{"compound": "CoPtNi3Al3", "space_group": "Pm", "system": "+6.75% shear strain between [001] and [010]", "method": "DFT-PBEsol", "average nearest-neighbour interatomic distance [Å]": 2.399, "shortest center-to-vertex distance in the Pt coordination polyhedron [Å]": 2.549, "longest center-to-vertex distance in the Pt coordination polyhedron [Å]": 2.771}
{"compound": "SnO", "space_group": "No. 31", "method": "GW (G₀W₀@PBE)", "calculated band-gap energy [eV]": 2.0, "experiment": "SnO (P4/nmm): band gap = 0.7 eV (indirect, optical absorption)"}
{"compound": "Al₂B₄N₃As₃", "space_group": "No. 156", "method": "rev-vdW-DF2", "formation energy from the elements [eV per atom]": 0.2}
{"compound": "PtSTe", "space_group": "No. 11", "method": "PBE+D3(BJ)", "atomic volume [Å³/atom]": 21}
{"compound": "Li₄ScNbN₄", "space_group": "No. 10", "method": "SCAN", "calculated lowest direct bandgap [eV]": 1.279}
{"compound": "Co₆HfZr₂Si₆", "space_group": "No. 12", "system": "biaxial ε_∥ = +0.8%, (001) plane", "method": "DFT-PBEsol", "atomic volume [Å³/atom]": 13}
{"compound": "Ba₂TiZrO₆", "space_group": "No. 123", "system": "at a pressure of 3 GPa", "method": "DFT-PBE", "calculated band-gap energy [eV]": 1.9, "experiment": "Ba2TiZrO6 (alloy, Pm-3m) at ambient pressure: band gap = 3.3 eV (diffuse reflectance)"}
{"compound": "MoIrSiGe", "space_group": "Pmm2", "method": "DFT-r2SCAN", "unit-cell edge length a [Å]": 3.033, "b-axis length [Å]": 4.285, "lattice parameter c [Å]": 12.93, "volumetric mass density [g/cm³]": 11.53, "average nearest-neighbour interatomic distance [Å]": 2.602, "shortest center-to-vertex distance in the Si coordination polyhedron [Å]": 2.580}
{"compound": "ordered Sn₀.₂₅Ge₀.₁₂₅Si₀.₆₂₅", "space_group": "No. 6", "method": "DFT-HSE06", "calculated lowest direct bandgap [eV]": 0.971}
{"compound": "HfTiN₂O", "space_group": "No. 8", "system": "shear strain of +3.38% between the [100] and [010] directions", "method": "DFT-PBEsol", "remark": "doubtful: the cells may differ in a second way, such as a distortion that only some of them made, so their differences needn't come from the stated change", "hole conductivity effective mass (directional harmonic mean) [m_0]": 0.862, "energy difference ΔE with respect to the unstrained lattice [meV/atom]": 3.470}
{"compound": "LiMo₂O₄", "space_group": "No. 227", "method": "DFT-PBEsol", "unit-cell edge length a [Å]": 8.285, "volumetric mass density [g/cm³]": 6.141, "average nearest-neighbour interatomic distance [Å]": 1.876}
{"compound": "Mo₃ReS₅Se₃", "space_group": "No. 156", "method": "r2SCAN+rVV10", "magnetic moment per atom [μB/atom]": 0.1}
{"compound": "SiGe3O8", "space_group": "C2", "method": "DFT-r2SCAN", "hole conductivity effective mass (directional harmonic mean) [m_0]": 2.714}
{"compound": "Pb2SnS2Se", "space_group": "Imm2", "system": "+1% uniaxial strain along [100]", "method": "DFT (LDA)", "calculated band-gap energy [eV]": 0.0}
{"compound": "rock-salt InN", "system": "lattice fixed to that of ZrN", "method": "DFT-PBEsol", "Hill shear modulus [GPa]": 127.7, "Hill-averaged Young's modulus [GPa]": 325.9, "elastic tensor component C11 [GPa]": 402.6, "elastic tensor component C12 [GPa]": 162.5, "elastic tensor component C44 [GPa]": 133.1}
{"compound": "Hf2SnSiO8", "space_group": "I-4m2", "system": "+1% biaxial strain in the (100) plane", "method": "DFT-PBE", "calculated lowest direct bandgap [eV]": 3.227}
{"compound": "NbSi7C8", "space_group": "P3m1", "method": "DFT-PBE", "density of states N(E) averaged over approximately E_F ± 0.4 eV [states/eV per atom]": 0.132}
{"compound": "Fe₅Pd₃Pt₂", "space_group": "No. 166", "method": "DFT-PBEsol", "magnetic moment per atom [μB/atom]": 1.7}
{"compound": "MgTaNbO₆", "space_group": "No. 113", "method": "MACE-MPA-0 (machine-learned potential)", "formation energy from the elements [eV per atom]": -2.9}
{"compound": "SrPbTi2O6", "space_group": "P4/mmm", "system": "P4/mmm order with 33% unlike pairs", "method": "DFT-HSE06", "remark": "doubtful: it includes the strain energy of another functional's geometry", "relative energy vs. Fm3̄m ordering [meV/atom]": 0.656}
{"compound": "CoCuNi", "space_group": "No. 156", "method": "DFT-PBEsol", "formation energy from the elements [eV per atom]": 0.1}
{"compound": "MgCdZnS₃", "space_group": "No. 156", "system": "(0001) in-plane biaxial strain of +2.4%, no out-of-plane cell relaxation", "method": "PET-OMat-S+D3(BJ) (machine-learned potential)", "energy difference ΔE with respect to the unstrained lattice [meV/atom]": 10.92, "half-trace of the in-plane stress tensor (compression negative) [GPa]": 3.106}
{"compound": "C3Si", "space_group": "P-4m2", "method": "RPBE", "static k value": 9}
{"compound": "Sn₂BiTaO₆", "space_group": "No. 87", "method": "DFT-PBEsol", "calculated lowest direct bandgap [eV]": 1.662}